First-principles data

r²SCAN gives Co3PtNi2 (P2/m) (+2.25% uniaxial strain along [010]) a net magnetization of 1.28 μ_B/atom. rVV10 gives C3H9ClSi (P2_1/m, no. 11) (at 4 GPa) a volume per atom of 8.7 Å³ per atom. SG4 gives TlHBr2 (I4/mcm, no. 140) an incompressibility of 16 GPa. r²SCAN gives IrRhZnAl (P4_222, no. 93) a formation energy of -0.76 eV/atom. HSE predicts that beta-moly disilicide (+0.8% biaxial strain in the (10-10) plane) has a volume per atom of 13.3 Å³ per atom. Experimentally, unstrained MoSi2 (I4/mmm) has a volume of 13.42 Å³/atom (diffraction). rev-vdW-DF2 predicts that Sc2Rh4CdAl (P4/mmm, no. 123) has a volume per atom of 15.7 Å³ per atom. MACE-MPA-0+D3(BJ) (machine-learned potential) gives SrBi2O4 (C2/m, no. 12) (-1% biaxial strain in the (100) plane) an E(ε) − E(0) of 0.975 meV atom⁻¹ and an average in-plane stress (tensile positive) of -0.875 GPa. r²SCAN predicts that PbTeWO6 (P3) (remark: doubtful: two programs disagree under PBEsol) has a mean distance to the closest neighbouring atom of 1.911 angstrom. MGGAC predicts that SiSe2 (silicon(IV) selenide) (P2_1/c, no. 14) has a computed Eg^dir of 3.230 eV. GGA-PBEsol gives Ru5Pt4Mn (P4/mmm, no. 123) (remark: not the ground state; doubtful) a volume per atom of 13.7 Å³ per atom. SevenNet-0 (machine-learned potential) predicts that Si5Ge3Sn2 (Cm, no. 8) has a G_Hill of 21.09 GPa, a polycrystalline Young's modulus (Hill) of 56.43 GPa, a Poisson's ratio νH in the Hill approximation of 0.338, a hardness (Vickers, empirical estimate) of 3.185 GPa, a longitudinal acoustic velocity (polycrystalline average) of 4.565 km/s and a transverse wave speed cT in a polycrystalline solid of 2.259 km/s. MACE-MPA-0 (machine-learned potential) gives CuCrTe2 (Cm, no. 8) (remark: not the ground state) an incompressibility of 61 GPa.